formula & symmetry & theory & remark & theoretical band gap Eg [eV] & expt. \\
\hline
Sr₃GeO₅ & I4cm & HSE06 & - & 4.50 & - \\
Cd2ZnTe3 & Cc & r²SCAN & - & 1.31 & - \\
sodium copper zirconium sulfide (NaCuZrS₃) & Pnma & r²SCAN & - & 0.67 & NaCuZrS3 (Cmcm): band gap = 1.4 eV (powder, diffuse reflectance) \\
tin tungsten oxide (SnWO₄) & Pnna & DD-RSH-CAM with spin-orbit coupling & - & 2.34 & band gap = 1.7 eV (α, orthorhombic) \\
calcium aluminum oxide (CaAl₂O₄) & P2₁/m & HSE06 & - & 6.95 & - \\
thallium beryllium tin telluride (Tl₂BeSnTe₄) & I4̄2m & HSE06 & - & 0.95 & - \\
ScBO₂Se & Cmc2₁ & DD-r2SCANH with spin-orbit coupling & - & 3.16 & - \\
orthoenstatite MgSiO₃ & - & HSE06 with spin-orbit coupling & - & 6.76 & band gap = 8.8 eV (enstatite, 300 K, normal-incidence specular reflectance) \\
Ga₂Si₂O₇ & P2₁/c & HSE06 & - & 5.83 & - \\
BaGeSi₃O₉ & P6̄c2 & HSE06 & - & 5.99 & - \\
Mg₃SeS₂ & P3̄m1 & HSE06 & - & 2.93 & - \\
neodymium nickel ruthenium germanide (NdNiRuGe₂) & P4/nmm & r²SCAN & 4f levels left out & 0.00 & - \\
Cu₂HgGeTe₂Se₂ & C2 & HSE06 & - & 0.44 & - \\
Os-Al compound OsAl₃ & P4₂/mnm & r²SCAN & - & 0.59 & - \\
Y₂Si₃O₃N₄ & P4̄2₁m & r²SCAN & - & 3.28 & - \\
samarium silver oxide (SmAgO₂) & R3̄m & HSE06 & 4f levels left out & 3.87 & - \\